DFT results

Experiment gives VO2 (P42/mnm) a volume of 9.77 Å³/atom (diffraction). PBE predicts that tetragonal rutile VO₂ has a volume of 10.0 Å³/atom. PBE predicts that the point defect Bi_Sn (next to 4 S and 2 Se) in Sn₂S₃Se (space group Ima2, No. 46) (1 in 8) has a calculated widest gap near the Fermi level of 0.266 eV and a calculated gap between filled and empty levels of 0.000 eV.